Simulation summary

In the lab, unstrained SnSe2 (P-3m1) shows a volume of 25.64 Å³/atom (diffraction). According to DFT (LDA), 1T-SnSe2 (P-3m1) (+0.5% uniaxial strain along [11-20]) has a volume of 25 Å³/atom.